Simulation summary

[r²SCAN] AlCu₇Zn₂ [Cmmm, no. 65]: volume = 12.1 Å³/atom
[r²SCAN] KMgPO₄·H₂O [Pmn2₁, no. 31]: volume = 10.9 Å³/atom; vs measured: volume 10.95 Å³/atom (224 K, diffraction)
[r²SCAN+U] MoO₆W [Pc, no. 7]: shear modulus = 30 GPa, Young's modulus = 71 GPa
[r²SCAN+rVV10] Cs₃Sb₂Br₉ (cesium antimony bromide) [P3̄m1, no. 164]: net magnetic moment = 0.00 μB/atom